According to HSE06@PBE, ordered Sn0.5Ge0.25Si0.25O2 (I-4) has a computed band gap of 3.46 eV.

According to HSE06@PBE, Ba2LaNbO6 (C2/m) has a computed band gap of 5.03 eV.

At the HSE06 level, CdS (P63/mmc) shows a computed band gap of 1.62 eV. As measured, CdS (P63mc) has a band gap of 2.42 eV (bulk).

At the GW (G₀W₀@PBE) level, InS (C2/m) shows a computed band gap of 1.36 eV. In the lab, InS (orthorhombic, Pnnm) shows a band gap of 1.9 eV.

According to HSE06, hexagonal delafossite ScCuO2 (remark: doubtful: the step to a band edge, which was taken from another method's bands, may not hold here) has a computed band gap of 3.80 eV. When ScCuO2 (phase not stated) is measured, the band gap is 3.5 eV.

According to r²SCAN, ordered Sn0.5Ge0.5S1.5Se0.5 (P1) ((001) plane strained biaxially by -1.5%) has a computed band gap of 2.29 eV.

According to LDA, K4ZnP2 (C2221) ((001) plane strained biaxially by +1.5%) has a computed band gap of 1.20 eV.

At the SCAN level, MoO2 (Fm-3m) shows a computed band gap of 1.40 eV.

At the r²SCAN level, monoclinic ZrO2 (P21/c) (ε_[010] = +1.5%, uniaxial) shows a computed band gap of 4.18 eV. In experiments on unstrained ZrO2 (P21/c), the band gap is 5.5 eV.

According to GW (G₀W₀@PBE), TiO2 (P42/nmc) has a computed band gap of 3.81 eV. In experiments on TiO2 (TiO2(B)), the band gap is 3.0 eV (n-type).

According to PBE0@PBE, CsRbGa6 (Cm) (+5.4% shear strain between [010] and [100]) (remark: doubtful: the k-points may have missed a band edge, or a crossing of bands) has a computed band gap of 1.08 eV.

According to HSE06, CdSiN2 (R3m) has a computed band gap of 0.56 eV.

According to GGA-PBEsol, La2FeAlO6 (R-3) has a computed band gap of 0.37 eV.

At the HSE06@PBE level, chalcopyrite AgGaSe2 (I-42d) shows a computed band gap of 1.31 eV. In experiments on it, the band gap is 1.7 eV (optical absorption edge).

At the LDA level, Au5HCl4 (I4/mmm) (remark: doubtful: it relaxed to a cell whose proportions differ from the given one's by over 8%) shows a computed band gap of 0.10 eV.

At the r²SCANh level, chalcopyrite ZnSnAs2 (I-42d) (at 3 GPa) shows a computed band gap of 0.84 eV. Experimentally, ZnSnAs2 (I-42d) at ambient pressure has a band gap of 0.7 eV (polycrystal, thermal gap from Arrhenius slope of high-temperature conductivity).

According to HSE06@PBE, Mg2SnSiN4 (C2) (at 4 GPa) has a computed band gap of 3.60 eV.

According to SCAN, CsMoF3 (Pm-3m) (on the lattice of CsMnF3) has a computed band gap of 0.00 eV.

According to rev-vdW-DF2, NbWSe3Te (P3m1) has a computed band gap of 0.00 eV.

According to WC, SnIBr (P4/nmm) has a computed band gap of 1.24 eV.

According to PW91, ordered Ba0.5Ca0.5FCl (P4mm) (uniaxial [001] strain of +1.6%, laterally clamped) has a computed band gap of 5.02 eV.

At the PBE+D3 level, InGaAlP3 (P3m1) shows a computed band gap of 1.07 eV.

At the vdW-DF-C09 level, Rb2Se3 (Cmc21) (ε_[010] = -2.25%, uniaxial) shows a computed band gap of 0.53 eV.

According to HSE06@PBE, hexagonal K3Sb has a computed band gap of 1.00 eV. When it is measured, the band gap is 1.1 eV (α).